At the DFT-r2SCAN level, AlZnPd$_{2}$ (No. 123) shows a crystal density of 9.01 g/cc, an energy relative to the most stable decomposition products of 23 meV/atom, a cohesive energy E$_{c}$ of 4.05 eV per atom and a DOS at the Fermi level of 0.36 per eV per atom.

According to DFT-r2SCAN, BaTiS$_{3}$ (barium titanium trisulfide) (No. 186) has a V/N of 23.4 Å³ per atom. When BaTiS3 (P63/mmc) is measured, the volume is 22.92 Å³/atom (diffraction).

According to DFT-r2SCAN, K$_{2}$CdTe$_{2}$O$_{6}$ (No. 166) has a ΔE$_{f}$ of -1.44 eV per atom.

At the a calculation of effective masses (r²SCAN on HSE06's structure, without spin-orbit coupling) level, PbSiO4 (I41/amd) shows a lowest hole effective mass in any crystal direction of 2.51 mₑ, a m$_{h}$* along the heaviest direction of 7.64 mₑ, an energy separation between the highest and second-highest valence bands at the VBM k-point of 0.14 eV, a minimum CB to CB+1 separation ΔE$_{min}$ around the CBM of 1.93 eV and a smallest separation ΔE$_{min}$ to the next band for near-edge hole states of 0.11 eV.